First-principles data

## Sr4CdSi7 (C2, monoclinic)
r²SCAN results
London penetration depth without defects in r2SCAN, with any correction for spin-orbit coupling: 79 nm
coherence length without defects in r2SCAN, with any correction for spin-orbit coupling: 725 nm
product of λ and the phonons' mean square energy in r2SCAN, with any correction for spin-orbit coupling: 232 meV²
logarithmic mean energy of the phonons that couple in r2SCAN, with any correction for spin-orbit coupling: 18.3 meV

## TaOsAs (Pnma), (110) surface
r2SCAN+rVV10 results
work function: 4.73 eV

## CaPd5 (P6/mmm, hexagonal)
anisotropic Eliashberg theory in r2SCAN results
superconducting temperature by anisotropic Eliashberg theory in r2SCAN, with any correction for spin-orbit coupling: 0.5 K

## Ta2SiTe4 (P-1, triclinic), temperature: 300
r2SCAN+rVV10 results
lattice thermal conductivity in its best direction at 300 K by the Boltzmann equation in r2SCAN: 19.90 W/(m K)
mean lattice thermal conductivity with one isotope of each element at 300 K by the Boltzmann equation in r2SCAN: 13.69 W/(m K)
share of the heat-carrying phonons' scattering that is by four-phonon collisions at 300 K by the Boltzmann equation in r2SCAN: 2.6 %
free path beyond which half of the heat is carried at 300 K by the Boltzmann equation in r2SCAN: 108.9 nm
lattice thermal conductivity along a at 300 K by the Boltzmann equation in r2SCAN: 2.97 W/(m K)
lattice thermal conductivity along b at 300 K by the Boltzmann equation in r2SCAN: 18.61 W/(m K)

## Li2Te (P63/mmc), (10-13) surface
r2SCAN+D4 results
remark: perhaps lowered by a distortion
surface energy: 0.33 J/m²

## HfNb3C4 (P-3m1)
G₀W₀@r2SCAN results
lifetime of electrons at 2 eV by G0W0: 9.3 fs
inelastic mean free path of electrons at 2 eV by G0W0: 3.6 nm
inelastic mean free path of electrons at 5 eV by G0W0: 1.0 nm
lifetime of holes at 2 eV by G0W0: 9.1 fs
inelastic mean free path of holes at 2 eV by G0W0: 4.4 nm

## FeCo2 (P-3m1)
r²SCAN results
volume: 11.2 Å³ per atom

## wurtzite BeSe (P63mc), (21-30) surface
r2SCAN+rVV10 results
surface energy: 0.67 J/m²

## PbSeO3 (P41, tetragonal)
r²SCAN results
volume: 16.2 Å³ per atom
measured: PbSeO3 (P21/m): volume = 16.00 Å³/atom (diffraction)

## (10-12) Zr2TaB6 surface (P6/mmm, hexagonal)
r²SCAN results
surface energy: 2.95 J/m²

## (001) SmNiH3 surface (Cmcm, orthorhombic)
r²SCAN results
work function: 3.25 eV

## CoRhGa6 (Cmmm), spin-orbit: if heavy
phonons alone in r2SCAN, at 300 K results
phonon-limited resistivity at 300 K: 152.49 μΩ cm
mean free path of electrons at 300 K in r2SCAN, with any correction for spin-orbit coupling: 2.8 nm